DFT results

1. diopside (CaMgSi2O6) (space group C2/c), pH: 7: a Pourbaix diagram (r2SCAN, with tabulated energies of ions and oxides) Gibbs free energy relative to the stable Pourbaix phases at 1.23 V and pH 7 0.11 eV/atom, fraction of non-O, non-H atoms dissolved or released as gas at pH 7 and 1.23 V 100 %, volume of oxygen-bearing solid decomposition products relative to the original volume at 1.23 V and pH 7 0.0
2. ordered Hg0.5Zn0.5Se (space group R3m, #160), (11-20) face: r2SCAN meta-GGA (remark: on (11−20), nearest to Hg and Se) r2SCAN E_act for surface dissociation of H2 (gas-phase initial state) 1.022 eV, EFS(H2 dissociation, adjacent fragments, r²SCAN) 0.44 eV, ETS for H2 dissociation in r2SCAN 1.02 eV
3. Ac1 Ge1 Ni2 (space group Pnma, #62): r2SCAN meta-GGA magnetic moment 0.00 μB per atom
4. Magnéli phase V5O9: r2SCAN+U+rVV10 volume per atom 10.1 Å3/atom; vs observed: volume 10.00 Å³/atom (diffraction)
5. Ge2 Se1 (space group Cmcm, #63): r2SCAN+D4 elongation of the Wulff shape 1.15, flatness of the Wulff construction 4.08, fractional area of the dominant set of symmetry-equivalent faces on the Wulff polyhedron 68 %, surface energy weighted by Wulff facet area fractions 0.30 J m⁻², 5 nm particle formation energy -0.032 eV/atom, sphericity of the Wulff shape 0.66
6. NaScS2 (space group P63/mmc), (0001) surface: r2SCAN meta-GGA surface formation energy 0.63 J m⁻²
7. C1 Sb1 Ti2 (space group P6_3/mmc, #194): DFT (PBEsol) incompressibility 150 GPa
8. F6 Mn1 Zn1 (space group R-3, #148): r2SCAN meta-GGA site magnetic moment (max.) 2.44 μB, magnetisation μ0M 0.37 T, lowest energy among non-FM spin configurations, referenced to FM 1 meV per magnetic atom; vs observed: saturation moment per atom 0.359 μB (LiSbF6 type, 4.2 K, magnetization vs 1/H)
9. Ta2Ge (space group Pnma): r2SCAN meta-GGA formation energy per atom -0.38 eV/atom
10. LaMnSbO6 (space group P312): r2SCAN+U magnetic moment 0.00 μB per atom
11. Mg2GeSe4 (space group Pnma), (100) surface: r2SCAN+rVV10 surface formation energy 0.46 J m⁻²
12. KAlTe2 (space group I4/mcm): the study of doping limits (r2SCAN, against HSE06's band edges) n-type doping limit below the CBM 0.65 eV
13. Pr3CoC4 (space group C2/m), neutral C vacancy: r2SCAN meta-GGA (remark: 4f moments left out) net magnetic moment of the vacancy supercell relative to the pristine supercell 0.00 μB
14. Ca1 Hg2 S1 Se2 (space group Cmc2_1, #36): r2SCAN+rVV10 magnetic moment 0.00 μB per atom
15. Al2 Pt3 Sr1 (space group P6/mmm, #191), (11-21) face: r2SCAN meta-GGA surface formation energy 1.38 J m⁻²
16. RbNbO3 (space group P-1): r2SCAN meta-GGA formation energy per atom -2.73 eV/atom
17. tetragonal yttrium pyrogermanate: r2SCAN meta-GGA calculated Eg 4.69 eV
18. Ga1 Se3 Y4 (space group Pm-3m, #221): r2SCAN meta-GGA formation energy per atom -1.77 eV/atom
19. Nb4 Sn3 (space group I4/mmm, #139), (001) face: r2SCAN meta-GGA surface formation energy 0.60 J m⁻²
20. Al2 S1 Se2 (space group Cc, #9): r2SCAN+rVV10 incompressibility 37 GPa
21. Ag2CdZn3Ga2S8 (space group P1): r2SCAN meta-GGA ε∞ (r2SCAN) 5.74
22. N7 Zr8 (space group C2/m, #12): DFT (PBEsol) surface energy for the energetically favored orientation and termination 1.61 J m⁻², WF of the most easily formed facet in its most stable termination 2.81 eV
23. Hf1 O15 Pb5 Ti4 (space group Cm, #8): r2SCAN meta-GGA G 45 GPa, elastic modulus 115 GPa
24. MgSnN2 (space group Pna21): HSE06 hybrid DFT volume per atom 13.8 Å3/atom